DFT results

Compound & Space group & experiment & Theory & Result \\
\hline
hexagonal ZrTa$_{6}$Sn$_{6}$ & P6/mmm & - & r2SCAN & resistivity × MFP, worst axis 34.1 ×10⁻¹⁶ Ω m² \\
rhombohedral Sc$_{2}$Hf$_{3}$Zn$_{2}$ & R3m & - & r2SCAN & real part of the dielectric function at 633 nm 3.6; imaginary permittivity ε″ at 633 nm 25 \\
trigonal Ba$_{4}$Cr$_{2}$TaS$_{9}$ & P321 & - & r2SCAN & electron DOS mass m$_{de}$ 3.7 m_e; CB effective density of states at 300 K 1.8e+20 cm^-3; energy offset of the next same-spin conduction band 0.00 eV; spin splitting between the conduction band edges 0.04 eV; hole effective mass 1.2 m_e; hole DOS effective mass 3.6 m_e \\
Ca2Pt4SnSb3 & P-4m2 & - & r2SCAN & first-neighbor distance r(Pt–Sb) 2.59 Å; first-neighbor distance r(Pt–Sn) 2.68 Å; first-neighbor distance r(Ca–Pt) 3.40 Å \\
trigonal ordered ZrAs$_{0.75}$P$_{0.25}$ & P$\bar{3}$m1 & - & r2SCAN & bulk elastic modulus 130 GPa \\
Y4Ni3Ge8 & Pmm2 & - & r2SCAN & calculated band gap 0.0 eV \\
orthorhombic NiCu$_{5}$Al$_{2}$ & Pbam & - & r2SCAN & imaginary part of the interband dielectric function at 0.5 eV 69; imaginary part of the interband dielectric function at 0.75 eV 29; imaginary part of the interband dielectric function at 1 eV 14; imaginary part of the interband dielectric function at 1.25 eV 10; imaginary part of the interband dielectric function at 1.5 eV 9.8; imaginary part of the interband dielectric function at 2 eV 9.5 \\
tetragonal Li$_{4}$CdAl$_{3}$ & P$\bar{4}$m2 & - & r2SCAN & hyperbolic bandwidth 0.00 eV; absorptive part ε$_{2}$ of the interband dielectric function averaged from 800 to 2500 nm 14 \\
monoclinic diyttrium trisulfide & C2/m & Y2S3 (P21/m): cohesive energy = 5.91 eV per atom (heats of formation); Y2S3 (monoclinic, P21/m): density = 3.87 g/cm³ (theoretical density) & r2SCAN+rVV10 & distance to the convex hull 35 meV/atom; cohesive energy (E$_{coh}$) 5.98 eV/atom; density 3.56 g/cm3 \\
FePd5Pt2 & Pbam & - & r2SCAN & resistivity × MFP, worst axis 13.2 ×10⁻¹⁶ Ω m²; transport spin polarization 48 % \\
Ti6CuBi2 & P-62m & - & r2SCAN & mean Bader charge on titanium atoms 0.95 e; mean Bader charge on copper atoms -2.28 e; mean Bader charge on bismuth atoms -1.70 e \\
α-chromium(III) oxyhydroxide & R3m & volume = 8.67 Å³/atom (diffraction) & r2SCAN+U+rVV10 & average volume per atom 9 Å³/atom \\
hexagonal titanium(III) nitride & P6$_{3}$/mmc & TiN (rock-salt (B1), Fm-3m): band gap = 0 eV (a metal, no gap) & HSE06 & calculated band gap 0.0 eV \\
tetragonal Ti$_{2}$PdSn & P4/mmm & - & r2SCAN & resistivity × MFP, worst axis 19.7 ×10⁻¹⁶ Ω m²; transport spin polarization -6 % \\
Sc2Pd2Ga3 & C2/m & - & r2SCAN & reflectivity at 450 nm 46 %; reflectivity at 550 nm 50 %; reflectivity at 633 nm 56 %; reflectivity at 650 nm 58 % \\
hexagonal RuNb$_{3}$S$_{6}$ & P6$_{3}$22 & - & r2SCAN & ΔE$_{f}$ -1.2 eV/atom \\